Compound  Symmetry  Case  Theory  Volume [Å³ per atom]  measured
SrMoO$_{4}$ (strontium molybdate)  I4$_{1}$/amd  -  PBEsol  16.5  SrMoO4 (I41/a): volume = 14.71 Å³/atom (diffraction)
double perovskite Cs$_{2}$KInF$_{6}$  -  -  HSE06  20.5  -
HfGe  P6$_{3}$/mmc  starting from the NiAs-type structure  AM05  20.1  -
KLiZrF6  P312  -  r2SCAN+D3(BJ)-ATM  15.7  -
Ag$_{2}$BeGeTe$_{3}$Se  P1  +3% (001) biaxial strain  LDA  25.8  -
Ru2GeSn  P4/mmm  -  PET-OMat-S (machine-learned potential)  15.5  -
V$_{5}$Al  Cmmm  -  vdW-DF-cx  13.5  -
Gd3Cu2AgO6  C2/m  -  r²SCAN  16.4  -
Ba$_{2}$Ni$_{3}$S$_{5}$  Cmmm  -  PBEsol  22.0  -
delta′-dititanium nitride  -  +2% isotropic strain within the (001) plane  PET-OMat-S (machine-learned potential)  13.1  unstrained Ti2N (I41/amd): volume = 12.58 Å³/atom (diffraction)
AgZr$_{4}$InC$_{2}$  P$\bar{6}$m2  -  r²SCAN  17.9  -
MgCdZn2S4  P-42m  -1% biaxial strain in the (001) plane  HSE06  21.8  -